crystal, symmetry, system, theory, volume [Å³/atom], measured
Nb5Ni, "Cmmm, no. 65", +1% uniaxial strain along [001], DFT-PBEsol, 16.4, unstrained Nb5Ni (Fd-3m): volume = 16.44 Å³/atom (diffraction)
RbYIn2I6, "R3, no. 146", -, hybrid DFT (HSE06), 49.3, -
Y8C2BiPb3, "Amm2, no. 38", +0.8% biaxial strain in the (001) plane, DFT (r2SCAN), 26.9, -
TiNbN2, "P4/mmm, no. 123", +1.6% biaxial strain in the (001) plane, hybrid DFT (HSE06), 10.2, -
PbOsF6, "R-3, no. 148", -, DFT (r2SCAN), 13.3, -
SrAgZn, "P-62m, no. 189", -, DFT-PBEsol, 23.7, -
KYIn2Cl6, "R3, no. 146", -, hybrid DFT (HSE06), 34.2, -
AgCu8, P-31m, +0.5% uniaxial strain along [1-100], EAM (force field), 12.5, -
Cu2ZrTe3, Imm2, -, hybrid DFT (HSE06), 29.3, -
WTi4, "C2/m, no. 12", -, MACE-MPA-0 (machine-learned potential), 16.7, -
Ni2Cu4Al, "R3m, no. 160", -0.8% biaxial strain in the (0001) plane, PET-OMat-S (machine-learned potential), 11.8, -
Ga2Te5, "C2/m, no. 12", -, DFT (r2SCAN), 30.8, -
Ba2ZrTaO6, "Fm-3m, no. 225", -, DFT-PBEsol, 14.0, -
Zr2Co2Ag, "Immm, no. 71", -, DFT-PBEsol, 15.9, -
Ti4S2Te3Se3, "Pm, no. 6", -, rVV10, 24.2, -
ScAgV2O7, "C2, no. 5", -0.8% uniaxial strain along [100], PET-OMat-S (machine-learned potential), 14.3, -
W4Se5Te3, Cm, -, r²SCAN+D3(BJ), 22.5, -
Y2BiC2, "I4/mmm, no. 139", -, MACE-MPA-0 (machine-learned potential), 20.7, -
Cd2Zn3Se3Te2, "R3m, no. 160", -, DFT-PBEsol, 26.9, -
La2Cu2AlGa5, "Amm2, no. 38", -2.4% uniaxial strain along [001], DFT (r2SCAN), 19.1, -
Sr2RhCdN, "P4/mmm, no. 123", +2% uniaxial strain along [001], DFT (r2SCAN), 23.0, -
CaF2, "Fm-3m, no. 225", -1% uniaxial strain along [111], DFT (r2SCAN), 13.4, unstrained CaF2 (Fm-3m): volume = 13.58 Å³/atom (diffraction)
spinel Si3N4, -, -1.6% uniaxial strain along [110], DFT (r2SCAN), 8.2, "unstrained Si3N4 (P63/m): volume = 10.40 Å³/atom (295 K, diffraction)"
CuAu-ordered InAlAs2, -, at 2 GPa, MACE-MPA-0 (machine-learned potential), 25.6, -